Simulation summary

Compound  Space group  Case  Method  Remark  Result  lab value
molybdenum phosphide  #194  -  PBE  -  volume 14.5 Å³ per atom  MoP (P-6m2): volume 14.35 Å³/atom (diffraction)
tetragonal tungsten(VI) oxide  #129  neutral tungsten-site vacancy, 32-site supercell, μ_W at the W-rich limit  SCAN  doubtful: it includes the strain energy of another functional's geometry  formation energy 18.46 eV  -
AgCu3Br4  #111  neutral copper on the silver site, -2% biaxial epitaxial strain on (001) (ordered-phase indexing), 32-atom simulation cell  PBEsol  -  calculated gap between filled and empty levels 0.000 eV  -
Sc3In2GaN6  C2/m  -  PBE  -  hole mass (harmonic mean over directions) 0.621 m_e; shear modulus (Hill average) 114.4 GPa; Young's modulus (Hill average) 283.3 GPa; highest zone-centre vibration of the computed cell 571.6 cm⁻¹  -
MgZnSn4O10  Amm2  N substituting for O (next to 3 Sn and 1 Zn), 5% N  HSE06@PBE  doubtful: differences from other cells or methods may come from unequal k-meshes, smearings or other settings  largest spin moment on one atom 0.268 μB  -
InSc2YN4(100)  #119  film thickness 4.6 Å  PBEsol  -  calculated band gap 0.97 eV  -
WMg(100)  #65  film thickness 10.1 Å  PBE  -  surface energy 1.83 J/m²  -
WReSe4  Cm  sheet, 2 layers  PBE+D3(BJ)  -  cleavage energy 0.61 J/m²  -